tetragonal Cd2TeS (#115) / HSE06@PBE / theoretical bandgap energy: 1.27 eV
dhcp silver / PBE+D2 / theoretical bandgap energy: 0.00 eV; vs experiment: Ag (Fm-3m): band gap 0 eV (a metal, no gap)
HZO, thin (001)-oriented layer, approximately 8 Å in thickness, {101}-oriented in the parent tetragonal frame, selenium in place of the outermost oxygen / HSE06@PBE / theoretical bandgap energy: 2.64 eV
TaWMo2 (Fm-3m), (110) surface, 9.0 Å film / GGA-PBEsol / theoretical bandgap energy: 0.00 eV
tetragonal Ru2Pt2NiAl5(110) slab (#99), 8.7 Å slab / GGA-PBEsol / theoretical bandgap energy: 0.00 eV
tetragonal bismuth oxyiodide (#129), ultrathin sheet, 3 ML / PBE+D3 / theoretical bandgap energy: 1.62 eV; vs experiment: bulk BiOI (matlockite (PbFCl) type, P4/nmm): band gap 1.79 eV
orthorhombic Zr3Ru2WSi3 (#38) / r²SCAN / theoretical bandgap energy: 0.00 eV
monoclinic AlB3Sb2As2 (#6) / r²SCAN / theoretical bandgap energy: 0.00 eV
triclinic Re3Se4Cl (#2) / HSE06@PBE / theoretical bandgap energy: 1.62 eV; vs experiment: optical gap 1.48 eV (indirect, exfoliated multilayer flakes)
rhombohedral Sc3AlN4(11-20) slab (#166), 4.7 Å slab / rev-vdW-DF2 (remark: doubtful: the gap is so narrow that the bands may be crossed or inverted) / theoretical bandgap energy: 0.07 eV
rhombohedral ScIn2AlO6 (#146) / LDA (VWN) / theoretical bandgap energy: 2.54 eV
trigonal Li2SnN2(10-11) slab (#164), 5.0 Å slab / GGA-PBEsol / theoretical bandgap energy: 1.10 eV
cubic boron phosphide(110) slab, 11.3 Å slab / HSE06@PBE / theoretical bandgap energy: 1.07 eV; vs experiment: bulk BP (F-43m): band gap 2.0 eV (300 K)
hexagonal PdNi(11-20) slab (#187), 6.6 Å slab / r²SCAN / theoretical bandgap energy: 0.00 eV
tetragonal hafnium titanate(110) slab (#109), 9.4 Å slab / HSE / theoretical bandgap energy: 4.64 eV; vs experiment: HfTiO4 (orthorhombic, Pbcn): optical gap 3.42 eV (film, annealed, indirect allowed transition, XPS Hf:Ti 0.38:0.62, optical absorption)
monoclinic lead metagermanate (#8) / r²SCAN / theoretical bandgap energy: 0.26 eV; vs experiment: PbGeO3 (phase not stated): optical gap 3.94 eV (powder, nanostructure, flower-like microstructures of nanorods 100-300 nm wide, optical absorption edge)
orthorhombic Sn2SSe (#38) / HSE06@PBE (remark: doubtful: the k-points may have missed a band edge, or a crossing of bands) / theoretical bandgap energy: 0.69 eV
tetragonal silver indium selenide(110) slab, 10.9 Å slab / HSEsol / theoretical bandgap energy: 1.80 eV; vs experiment: bulk AgInSe2 (I-42d): band gap 1.2 eV (powder, optical band gap)
orthorhombic TiMo(010) slab (#65), 7.0 Å slab / r²SCAN / theoretical bandgap energy: 0.00 eV
GaInN2 (R-3m), (11-20) surface, 6.3 Å film / GGA-PBE / theoretical bandgap energy: 0.00 eV; vs experiment: In0.5Ga0.5N (alloy, wurtzite, P63mc): band gap 1.75 eV (film, 295 K, optical absorption)
Sc2InN3 (P-3m1) / rev-vdW-DF2 / theoretical bandgap energy: 1.01 eV
Mo (Im-3m), (111) surface, 3.6 Å film / r²SCAN / theoretical bandgap energy: 0.00 eV; vs experiment: bulk Mo (Im-3m): band gap 0 eV (a metal, no gap)
rhombohedral GaInO3(10-11) slab (#148), 8.6 Å slab / HSE06@PBE / theoretical bandgap energy: 2.75 eV; vs experiment: bulk GaInO3 (β-Ga2O3 type, C2/m): band gap 3.3 eV (approximate)
AlPb (C2/m), (100) surface, 21.1 Å film / GGA-PBE / theoretical bandgap energy: 0.00 eV